According to DFT (r2SCAN), AgCu3Ni2Sn2 (No. 25) (+0.75% axial strain in the [100] direction) has an a of 4.041 angstrom, a b-axis length of 4.031 angstrom, a c lattice constant of 7.031 angstrom, a volumetric mass density of 9.474 g cm⁻³, an average distance from each atom to its closest neighbor of 2.633 angstrom and a smallest first-neighbour distance of silver of 2.727 angstrom.
At the DFT-PBEsol level, Cu2InAlO4 (No. 164) (under biaxial strain of +0.8% in the (0001) plane) shows an out-of-plane strain normal to (0001) of -0.395 %.
At the DFT-PBE level, Y2InN3 (Immm) shows a bulk modulus B_0 of 155 GPa.
According to DFT-PBEsol, Sc4GaAl3N8 (No. 6) has an a of 6.066 angstrom, a b-axis length of 3.052 angstrom, a c lattice constant of 9.144 angstrom, a volumetric mass density of 4.593 g cm⁻³, an average distance from each atom to its closest neighbor of 2.078 angstrom and an angle β between the conventional lattice vectors a and c of 109.1 deg.
At the B3LYP level, MgZrO3 (magnesium zirconium trioxide) (No. 12) shows a theoretical lowest direct band-gap energy E_dir of 6.066 eV.
According to DFT-PBEsol, AgInAsCl (No. 156) has a lowest ω_opt(Γ) (< 0 if imaginary) of 23.93 cm^-1.
At the PET-OMAD-S (machine-learned potential) level, Zr3TiN4 (Pmmm) (+1.6% biaxial strain in the (010) plane) shows a strain energy of 9.981 meV per atom and an average in-plane normal stress (+ tensile, − compressive) of 8.569 GPa.
According to DFT (LDA), In5Sn (No. 155) has an electronic density of states near the Fermi level (within about 0.2 eV) of 0.443 states/eV per atom.
At the DFT (r2SCAN) level, Hf2ZrTiSi4 (No. 6) (under biaxial strain of +1.6% in the (010) plane) shows an a of 5.281 angstrom, a b-axis length of 3.695 angstrom, a c lattice constant of 6.940 angstrom, a volumetric mass density of 7.460 g cm⁻³, an average distance from each atom to its closest neighbor of 2.563 angstrom and a smallest first-neighbour distance of silicon of 2.431 angstrom.
According to GLLB-SC, InGaCl2Br2 (C2/m) (+2% biaxial strain in the (100) plane, other dimensions held) has a theoretical E_g of 2.9 eV.
According to DFT-PBEsol, GeBiGaTe4 (No. 119) (in the unit cell of GeBiSbTe4) has an electronic density of states near the Fermi level (within about 0.2 eV) of 0.660 states/eV per atom.
At the rev-vdW-DF2 level, Ge4SSe3 (Pm) shows an average nearest-neighbor distance at the 3-coordinate Ge site of 2.568 angstrom.
At the DFT-PBEsol level, Ba2LaTaO6 (No. 148) (under biaxial strain of -1% in the (0001) plane) shows a strain energy of 2.357 meV per atom and an average in-plane normal stress (+ tensile, − compressive) of -2.230 GPa.
At the DFT (LDA) level, Ge3C2 (R3m) shows an electronic density of states near the Fermi level (within about 0.2 eV) of 0.192 states/eV per atom.
According to DFT-PBE, Ba3SrNb2O9 (No. 164) (remark: doubtful) has a m_h* (harmonic average over directions) of 1.753 m_0.
According to r²SCAN+D4, In8Se7S (No. 8) (remark: doubtful: it includes the strain energy of another functional's geometry) has a formation energy of -0.7 eV per atom.
At the DFT-PBEsol level, Hf2Ta3Nb2C7 (No. 107) (under biaxial strain of -2% in the (001) plane) shows an electronic density of states near the Fermi level (within about 0.4 eV) of 0.280 states/eV per atom, a strain energy of 23.80 meV per atom and an average in-plane normal stress (+ tensile, − compressive) of -17.66 GPa.
At the DFT-PBE level, ScAlGa6O12 (No. 1) shows a volume per atom of 11 Å³/atom.
At the hybrid DFT (HSE06) level, antifluorite dipotassium monoxide (No. 225) shows a theoretical lowest direct band-gap energy E_dir of 3.719 eV.
According to DFT-PBEsol, InAl5As6 (Pmm2) has a formation energy of -0.4 eV per atom.
Experiment gives MnRh (Pm-3m) a volume of 14.10 Å³/atom (diffraction). According to LAK, MnRh (Pm-3m) has a volume per atom of 15 Å³/atom.
According to DFT-PBEsol, Ru2PtAg (No. 156) (under biaxial strain of -3% in the (0001) plane) has an electronic density of states near the Fermi level (within about 0.4 eV) of 0.656 states/eV per atom and an average in-plane normal stress (+ tensile, − compressive) of -19.14 GPa.
According to DFT-PBE, Pb2TiSnO6 (P4/mmm) (at 5 GPa) has a theoretical E_g of 1.9 eV.
At the GFN1-xTB (tight binding) level, TiRu3O8 (No. 10) (under biaxial strain of -1% in the (001) plane) shows a strain energy of 1.518 meV per atom and an average in-plane normal stress (+ tensile, − compressive) of -2.296 GPa.
According to PBE0@PBE, LiTl2InF6 (No. 225) (+1% axial strain in the [001] direction) has a theoretical lowest direct band-gap energy E_dir of 6.004 eV.
At the DFT-PBEsol level, Sr2AlTaO6 (strontium aluminum tantalate) (No. 12) (+3% axial strain in the [010] direction) shows a strain energy of 8.792 meV per atom and a uniaxial stress (tension positive) of 8.068 GPa.
Experimentally, ZrSiO4 (phase not stated) has a shear modulus of 109 GPa (isotropic average). Experimentally, ZrSiO4 (zircon, I41/amd) has a Young's modulus of 195 GPa (298 K). According to DFT-PBEsol, ZrSiO4 (I-4m2) has a Voigt–Reuss–Hill shear modulus of 63.31 GPa, a VRH Young's modulus of 171.9 GPa, an elastic stiffness constant C11 of 324.5 GPa, an elastic stiffness constant C12 of 120.2 GPa and an elastic stiffness constant C13 of 151.1 GPa.
At the PBE+D3 level, Al2CS (No. 160) (under biaxial strain of -2.4% in the (0001) plane) shows an effective mass of electrons of 0.33 m_0.
According to DFT-PBEsol, a 2D sheet of NbMoS4 has an ionization potential (IP) of 5.9 eV.
According to DFT-PBEsol, HfGeSi4N8 (Pm) (+1.5% uniaxial strain along [010]) has a longest Hf–neighbour distance in the first coordination sphere of 2.036 angstrom and an average lateral strain of -0.312 %.
According to DFT (LDA), InGaP2 (No. 156) (12% unlike-species pairs, P3m1 ordering) has a volumetric mass density of 4.637 g cm⁻³, an average distance from each atom to its closest neighbor of 2.403 angstrom, an a of 3.948 angstrom and a c lattice constant of 26.16 angstrom.
According to DFT-PBE, MgCd2Te3 (No. 156) (remark: without LO-TO splitting) has a maximum zone-center phonon frequency (no LO-TO splitting) of 247 cm^-1.